Calculated properties

Experimentally, WN (P-6m2) has a bulk modulus of 342 GPa (powder, hydrostatic volume compression). We ran DFT (LDA) on delta-WN and found that its bulk modulus K is 424 GPa.
Measurements on NbN (hexagonal epsilon-NbN, P63/mmc) find a bulk modulus of 373.3 GPa (ceramic, 300 K, ultrasonic interferometry). When WC-type NbN is calculated with DFT-PBE, the bulk modulus K is 314 GPa.
We ran rev-vdW-DF2 on trigonal SnSeTe (P3m1, No. 156) (at the lattice parameters of PtSeTe) and found that its bulk modulus K is 122 GPa.
When Ni2AgSn (Fm-3m) is calculated with PET-OMat-S (machine-learned potential), the bulk modulus K is 133 GPa.
We ran DFT-r2SCAN on tetragonal YCd<sub>4</sub>BiO<sub>4</sub> (P4/mmm, No. 123) and found that its bulk modulus K is 82 GPa.
When ZnO (Fm-3m) is measured, the bulk modulus is 194 GPa (powder, 300 K, high-pressure X-ray diffraction). When rock-salt ZnO (Fm-3m, No. 225) is calculated with DFT-r2SCAN (remark: doubtful), the bulk modulus K is 188 GPa.
We ran MACE-MPA-0 (machine-learned potential) on tetragonal TaCuAl<sub>2</sub> (I-4m2, No. 119) and found that its bulk modulus K is 153 GPa.
We ran PET-OMat-S (machine-learned potential) on rhombohedral MnGeO<sub>3</sub> (R3c, No. 161) (remark: not the ground state) and found that its bulk modulus K is 166 GPa.